Calculated properties

Crystal  Space group  Case  Theory  Remark  Result  experimental value
Ca2ZrHfO6  #225  -  r2SCAN  doubtful  hole effective mass (harmonic mean over directions) 1.280 m0  -
wurtzite BP  -  -1% biaxial strain parallel to (0001)  PBE  without LO-TO splitting  top zone-centre optical mode 817 cm^-1  unstrained BP (zinc blende, F-43m): highest zone-centre phonon = 794 cm⁻¹ (300 K, Raman scattering)
Pb3Se2Te  C2/c  -1.6% biaxial strain in the (100) plane  PBE  -  V/N 31.3 A^3/atom  -
ordered GeS0.5Se0.5  -  two-dimensional (2D) nanosheet, in-plane ε_xx = ε_yy = +0.5%  PBEsol  -  mean nearest-neighbour distance 2.442 Å; geometric thickness (center to center of the outermost atoms) 2.489 Å; shortest Se–neighbor distance in the first coordination shell 2.514 Å; longest Se–neighbour distance in the first coordination sphere 2.644 Å  -
CsP2BiSe6  #4  -  PBE+D4  -  ΔH_f -0.38 eV atom⁻¹  -
ordered Ga0.625Al0.375Se  #156  -  LDA  -  ΔH_f -0.61 eV atom⁻¹  -
SnVS2Se2  -  two-dimensional (2D) nanosheet, cell parameters taken from SnHfS2Se2  r2SCAN  -  work function φ 6.16 eV  -
Pb2HfNbO6  P4/mmm  +0.75% biaxial strain in the (100) plane  PBE  -  V/N 14.1 A^3/atom  -
cassiterite (SnO2)  -  -1.2% biaxial strain parallel to (110)  rigid-ion Morse (force field)  -  V/N 11.7 A^3/atom  unstrained SnO2 (P42/mnm): volume = 11.92 Å³/atom (diffraction)
D022 TaAl3  -  -  r2SCAN+rVV10  -  ΔH_f -0.37 eV atom⁻¹  formation enthalpy = -95.3 kJ/mol, or -0.247 eV/atom (298 K, Knudsen effusion mass spectrometry)
HAsTe3  #148  -  PBE+D3(BJ)  -  average DOS within approximately ±0.2 eV of the Fermi level 0.488 states/eV per atom  -
ZnSnO3  R3m  -1.2% biaxial strain in the (0001) plane  r2SCAN+rVV10  -  V/N 11.7 A^3/atom  -
Ga3AlO6  Cm  -3% biaxial strain in the (001) plane  PBEsol  -  longest O–neighbour distance in the first coordination sphere 2.016 Å; perpendicular strain ε_⊥ along the (001) normal 2.220 %  -
Li3In  #221  -  PBE  -  computed energy band gap 0.00 eV  -
MAX-phase Ta2GaC  -  [0001] axis strained uniaxially by -1%  PBEsol  -  average DOS within approximately ±0.2 eV of the Fermi level 0.395 states/eV per atom  -
CdPb5S6  #35  -  GLLB-SC  -  computed energy band gap 1.07 eV  -
PdPt2Co3O6  #12  +1.2% biaxial strain parallel to (001)  PBEsol  -  a 4.924 Å; unit-cell edge length b 8.529 Å; c 6.088 Å; theoretical density 10.38 g/cm³; mean nearest-neighbour distance 1.916 Å; shortest Pt–neighbor distance in the first coordination shell 1.980 Å  -
CdHgZn2S4  #8  -  PBEsol  -  hole effective mass (harmonic mean over directions) 0.266 m0; G_H 23.16 GPa; VRH Young's modulus 62.35 GPa; ν_VRH 0.346; longitudinal sound speed in the polycrystalline material 4.276 km s⁻¹  -
InGa2AlO6  #8  -  RPBE  doubtful  hole effective mass (harmonic mean over directions) 3.800 m0  -
ordered PtGe0.5Si0.5  #26  -  PW91  -  average DOS within approximately ±0.2 eV of the Fermi level 0.233 states/eV per atom  -
V3Al3B5  #194  -  PBE  -  total magnetic moment per atom 0.00 μB/atom  -
ZrSi4CGe4  #8  -  PET-MAD-S 1.6 (machine-learned potential)  -  ΔH_f 0.18 eV atom⁻¹  -
LaFeAl2O6  Fm-3m  -  r2SCAN  not the ground state  total magnetic moment per atom 0.50 μB/atom  -
Ag2FBr  Amm2  at 8 GPa  SevenNet-0 (machine-learned potential)  doubtful: it relaxed to a cell whose proportions differ from the given one's by over 8%  V/N 16.9 A^3/atom  -
In4NAs3  #160  -2.4% biaxial strain parallel to (10-10)  LDA  -  average DOS within approximately ±0.2 eV of the Fermi level 0.085 states/eV per atom; strain energy 9.490 meV/atom; average in-plane stress (σ_xx + σ_yy)/2 (tensile > 0) -2.651 GPa  -
B5Al3N8  #156  -  PBEsol  -  electron band mass 0.57 m0  -
Sc5InN6  #10  +2% axial strain along [010] at fixed cross-section  r2SCAN  -  lowest Γ-point phonon frequency excluding acoustic modes (imaginary reported as negative) 121.3 cm^-1  -
KRb3Ni2O4  #38  -  r2SCAN  -  maximum local spin moment 1.280 μ_B  -
TiSnO4  #65  cell parameters taken from GeSnO4  rigid-ion Morse (force field)  -  lowest Γ-point phonon frequency excluding acoustic modes (imaginary reported as negative) 169.7 cm^-1  -
1T-NbTe2  #164  -  vdW-DF-C09  without LO-TO splitting  top zone-centre optical mode 258 cm^-1  NbTe2 (monoclinic distorted 1T, C2/m): highest zone-centre phonon = 254.1 cm⁻¹ (Raman spectroscopy)
CoSi2  P-3m1  at 4 GPa  PBEsol  -  average DOS within approximately ±0.2 eV of the Fermi level 0.520 states/eV per atom; Fermi-surface average of v_F 4.549 10⁵ m/s  -
Zn2GeSiN4  #4  -  r2SCAN  -  shortest Ge–neighbor distance in the first coordination shell 1.842 Å; longest Ge–neighbour distance in the first coordination sphere 1.864 Å  -